First-principles data

GaAlO3 [Cm], -1.6% equibiaxial strain in (100) | GGA-PBEsol | me* 0.32 m0
Hf2Cd [I4/mmm] | PET-OMAD-S (machine-learned potential) | cell volume per atom 20.9 Å3/atom
ZrTi2VSi8 [Pmm2] | MACE-MPA-0 (machine-learned potential) | formation energy per atom -0.51 eV/atom
HgZnS2 [R3m] | DFT-LDA | density ρ 6.350 g/cm^3 | mean distance to the closest neighbouring atom 2.353 angstrom | cell length a 3.916 angstrom | lattice parameter c 19.50 angstrom | S-site bond length averaged over the 4 nearest neighbours 2.417 angstrom
MgZnO2 [R3m], +0.5% equibiaxial strain in (0001) | GGA-PBE | static dielectric constant κ 7.9
Pd2Ni6GeSi7 [Pm], -1.5% [010] uniaxial strain | MS2 | DOS within ~0.4 eV of EF 0.281 states/eV per atom
AuZn [P63/mmc] | PBE+SOC | DOS within ~0.2 eV of EF 0.253 states/eV per atom
KSbO2S [P4mm], applied [001]–[110] shear of +6.75% | GGA-PBE | theoretical E_gap 0.00 eV
WMo3SSe7, 2D sheet, under an in-plane biaxial strain of -1% | r²SCAN | theoretical min. direct gap 1.642 eV
CaLa2TiO6 [R-3] | HSE | theoretical min. direct gap 4.929 eV
NbWS2Te2 [P3m1] | PBE+D3(BJ) | cell length a 3.386 angstrom | lattice parameter c 12.87 angstrom | density ρ 7.748 g/cm^3 | mean distance to the closest neighbouring atom 2.543 angstrom | shortest W nearest-neighbour distance 2.437 angstrom | distance from W to its farthest first-shell neighbor 2.724 angstrom
GaBP2 [R3m], -4.5% equibiaxial strain in (0001) | r²SCAN | strain energy Es 56.34 meV per atom | mean in-plane normal stress in the tension-positive convention -13.36 GPa
YGaN2 [P-4m2] | HSE06@PBE | theoretical E_gap 1.57 eV
Rb2InScSe4 [I-42m] | AM05 | C33 68.89 GPa | C44 8.76 GPa
Tb3Al [Pm-3m], +1% [111] uniaxial strain | GGA-PBE | DOS within ~0.2 eV of EF 4.226 states/eV per atom | Fermi-surface average of vF 0.771 10⁵ m/s | spin polarization near EF -72.50 % | largest local spin magnetic moment μ_spin 5.739 Bohr magnetons | strain energy Es 0.723 meV per atom | applied uniaxial stress (σ > 0 for tension) 0.818 GPa
hexagonal-diamond Ge [P63/mmc], +3.6% biaxial strain in the (10-10) plane | PET-OMat-S (machine-learned potential) | lowest zone-center optical phonon frequency (negative if imaginary) 57.62 cm^-1
RbYMo2O6 [P4/mmm], in the unit cell of RbYV2O6 | GGA-PBE | mean distance to the closest neighbouring atom 2.070 angstrom | Mo-site bond length averaged over the 6 nearest neighbours 1.935 angstrom
chalcopyrite silver aluminium diselenide, -1.5% equibiaxial strain in (110) | PBE+D3(BJ) (remark: without LO-TO splitting) | ω_max(Γ) 370 cm^-1
tetragonal thallium monosulfide [I4/mcm] | GGA-PBEsol (remark: doubtful: so small a gap may close between the k-points) | theoretical E_gap 0.04 eV [experiment: band gap = 1.1 eV (single crystal)]
CdHgSeTe [P3m1], -0.5% [0001] uniaxial strain | PBE+D3(BJ) | strain energy Es 0.106 meV per atom | applied uniaxial stress (σ > 0 for tension) -0.223 GPa
KCrS2 [R-3m] | GGA-PBEsol | cell volume per atom 19.7 Å3/atom [experiment: volume = 19.99 Å³/atom (diffraction)]
Co3Ni5Si8 [Pm], +2% [001] uniaxial strain | GGA-PBE | cell length a 5.276 angstrom | unit-cell edge length b 3.100 angstrom | lattice parameter c 11.82 angstrom | density ρ 5.969 g/cm^3 | mean distance to the closest neighbouring atom 2.289 angstrom | shortest Co nearest-neighbour distance 2.262 angstrom
Si2As2O [Cmc21] | GGA-PBEsol | cell volume per atom 19.8 Å3/atom
SnBiSbTe4, 2D sheet | HSE06@PBE | EA 4.20 eV